According to DFT-PBEsol, 6H-SiC (P63mc) (started as P63mc (form 2)) has a static dielectric constant κ of 10.6. Experiment gives it a static permittivity of 9.7 (6H).
According to DFT-PBEsol, cubic BaZrO3 (Pm-3m) (remark: doubtful) has a static dielectric constant κ of 58.2. Experimentally, it has a static permittivity of 40 (cubic perovskite, ceramic, 10 K, dielectric spectroscopy).
At the DFT-PBE level, nitratine (NaNO3) (-3% biaxial strain in the (0001) plane) shows a static dielectric constant κ of 5.8. Experiment gives unstrained NaNO3 (R-3c) a static permittivity of 5.2 (293 K).
According to DFT-PBE, InScNP (P3m1) (+1.5% biaxial strain in the (0001) plane) (remark: doubtful) has a static dielectric constant κ of 16.4.
At the DFT-PBE level, GeSiS4 (I-4) shows a static dielectric constant κ of 8.2.
According to DFT-PBEsol, β-PbF2 (-3% biaxial strain in the (111) plane) has a static dielectric constant κ of 24.5. As measured, unstrained PbF2 (cubic, Fm-3m) has a static permittivity of 29.3.
At the DFT (r2SCAN) level, rock-salt MgSe (Fm-3m) (+1.5% uniaxial strain along [110], other dimensions held) shows a static dielectric constant κ of 18.4.
According to DFT (r2SCAN), BaZnF4 (Cmc21) (+1% uniaxial strain along [100], other dimensions held) has a static dielectric constant κ of 12.8.